First-principles data

* orthorhombic AlSiCN [Pmn2₁, orthorhombic]: r²SCAN+rVV10 B0 220 GPa
* monoclinic Ti(NO₃)₄ [P2₁/c, monoclinic]: r²SCAN+rVV10 mean atomic volume 12.2 Å3/atom [lab value: volume = 13.18 Å³/atom (diffraction)]
* orthorhombic In₅As₃S₃ [Pmm2, orthorhombic]: r²SCAN+rVV10 largest eigenvalue of κ_lat (r2SCAN, phonon BTE, T = 300 K) 6.33 W/m-K, isotope effect P = κ_pure/κ_nat − 1 on the lattice thermal conductivity at 300 K in vdW-corrected r2SCAN 0.27 %
* HfSiO4 [I41/amd]: HSE06 with spin-orbit coupling where it matters, over all directions me* 2.22 m0